Computed values

PBE predicts that K2PbO3 (Cmc21) has a formation energy of -1.22 eV per atom. r²SCAN gives La2GaGe2 (Immm) a formation energy of -0.78 eV per atom. r²SCAN predicts that Ba₂EuTaO₆ (R-3) has a formation energy of -3.27 eV per atom. PBE gives Ru₃Sb₂TeS₃ (Pc) a formation energy of -0.36 eV per atom. r²SCAN+rVV10 predicts that BaTiS₃ (C222₁) has a formation energy of -1.97 eV per atom. HSE06 gives NaSbO₂ (C2/c) a formation energy of -1.48 eV per atom. r²SCAN+rVV10 gives CuGaSiSe₄ (I-4) a formation energy of -0.54 eV per atom. r²SCAN predicts that perovskite NaMgF₃ (Pnma) has a formation energy of -3.51 eV per atom. Experiment gives NaMgF3 (Pnma) a formation enthalpy of -1716 kJ/mol (298 K). r²SCAN gives YMg₂Be₃Si₃ (P-6m2) a formation energy of -0.22 eV per atom. r²SCAN+rVV10 predicts that HfOSe (P2₁3) has a formation energy of -2.66 eV per atom. r²SCAN+rVV10 gives V2O3(OH) (Pm) a formation energy of -2.36 eV per atom. r²SCAN gives PaCo₂Ge₂ (I4/mmm) a formation energy of -0.48 eV per atom. r²SCAN+U gives SrMn₂UO₆ (Fm-3m) a formation energy of -1.95 eV per atom. r²SCAN predicts that Sr₂SiO₃(CO₃) (P2₁) has a formation energy of -2.80 eV per atom. r²SCAN gives Fe₉Ge₃O₁₆ (C2) a formation energy of -1.58 eV per atom. r²SCAN predicts that Li₂Fe₄S₇ (P1) has a formation energy of -0.72 eV per atom. r²SCAN+U gives Li₂CrO₃ (P-1) a formation energy of -2.22 eV per atom. PBE predicts that Mg₂MoO₄Br₂ (P4₂/mmc) has a formation energy of -2.02 eV per atom. r²SCAN+rVV10 gives LuOCl (Pmmn) a formation energy of -3.37 eV per atom. When LuOCl (phase not stated) is measured, the formation enthalpy is -227 kcal/mol (298 K). r²SCAN+U gives Rh₂UO₆ (P-31m) a formation energy of -1.94 eV per atom. HSE06+D3 predicts that PdAs₂O₆ (P-31m) has a formation energy of -1.06 eV per atom. r²SCAN predicts that CrPtSb (P213) (no spin) has a formation energy of 0.37 eV per atom. r²SCAN gives PmPd₆Zn (Fm-3m) a formation energy of -0.53 eV per atom. r²SCAN+rVV10 predicts that Sc₂CSe (P6₃/mmc) has a formation energy of -1.42 eV per atom. r²SCANh gives AgCuSiS₃ (Cc) a formation energy of -0.54 eV per atom. r²SCAN+U gives Li₄Fe₃GaO₈ (R-3m) a formation energy of -2.00 eV per atom. vdW-DF3-opt2 predicts that MgCdI4 (R-3m) has a formation energy of -0.82 eV per atom. r²SCAN gives LiCuO2 (P21/c) a formation energy of -1.22 eV per atom. PBE predicts that Hf2Ti2Nb2Mo3 (I4/mmm) has a formation energy of -0.04 eV per atom. r²SCAN predicts that BaCaAl (P6₃/mmc) has a formation energy of -0.07 eV per atom. HSE06 gives CsNa₂AuS₂ (I4mm) a formation energy of -1.02 eV per atom. PBE gives SbOF (Ibam) a formation energy of -1.66 eV per atom.